Simulation summary

With DFT (PBE), we obtain for rock-salt lutetium monosulfide [Fm-3m, No. 225] a volume per atom of 19.4 Å3/atom. In experiments on LuS (Fm-3m), the volume is 18.82 Å³/atom (diffraction).
With DFT (r2SCAN), we obtain for orthorhombic NbMo [Cmme, No. 67] a density of 9.373 g/cm3, an average nearest-neighbor distance of 2.728 Å, a cell parameter a of 3.208 Å, a lattice constant b of 4.584 Å, a length of lattice vector c of 9.101 Å and a mean bond length between the Nb site and its 14 nearest neighbours of 3.006 Å.
With DFT (PBEsol), we obtain for beta-cristobalite SiO2 [I-42d] a calculated band gap of 5.84 eV. Experiment gives SiO2 (amorphous, fused silica) a band gap of 9.0 eV (298 K).
With DFT (LDA), we obtain for cubic RhPt<sub>3</sub> [Pm-3m, No. 221] an average DOS within approximately ±0.4 eV of the Fermi level of 1.567 states/eV per atom.
Calculations on cubic PbCl<sub>2</sub> (lead chloride) [Fm-3m, No. 225] with RPBE yield a calculated band gap of 3.56 eV. Experimentally, PbCl2 (Pnma) has a band gap of 4.86 eV (probably a direct gap, at an unstated temperature, from optical spectra, on microcrystals embedded in NaCl).
Calculations on GaSb (gallium antimonide) (uniaxial strain ∥ [111]: +2.25%, transverse dimensions constant) with DFT (PBEsol) yield a calculated band gap of 0.00 eV. When unstrained GaSb (F-43m) is measured, the band gap is 0.8 eV (80 K, optical absorption edge).
Calculations on cubic SnIn<sub>2</sub> [Fm-3m, No. 225] with DFT (PBE) yield a volume per atom of 31.2 Å3/atom.
With DFT (PBEsol), we obtain for tetragonal Ru<sub>2</sub>Al<sub>3</sub> [I4/mmm, No. 139] a cell parameter a of 3.074 Å, a length of lattice vector c of 14.25 Å, a density of 6.983 g/cm3 and an average nearest-neighbor distance of 2.537 Å.
With DFT (LDA), we obtain for L21 TiRu<sub>2</sub>Al (at the lattice parameters of WRu<sub>2</sub>Al) an average DOS within approximately ±0.2 eV of the Fermi level of 0.884 states/eV per atom and a Fermi velocity averaged over the Fermi surface of 3.382 10⁵ m/s.
With PBE0, we obtain for tetragonal ordered ZnSe<sub>0.5</sub>Te<sub>0.5</sub> [P-4m2, No. 115] (uniaxial strain ∥ [001]: +3%, transverse dimensions constant) a calculated minimum direct band gap of 2.263 eV. When unstrained ZnSe0.5Te0.5 (alloy, F-43m) is measured, the band gap is 2.3 eV.
Calculations on trigonal SrMg<sub>2</sub>Sb<sub>2</sub> [P-3m1, No. 164] with DFT (r2SCAN) yield a volume per atom of 30.4 Å3/atom. In the lab, it shows a volume of 29.96 Å³/atom (diffraction).
With DFT (PBEsol), we obtain for tetragonal LiAlGe [I4<sub>1</sub>md, No. 109] a volume per atom of 20.3 Å3/atom. In experiments on LiAlGe (F-43m), the volume is 17.81 Å³/atom (293 K, diffraction).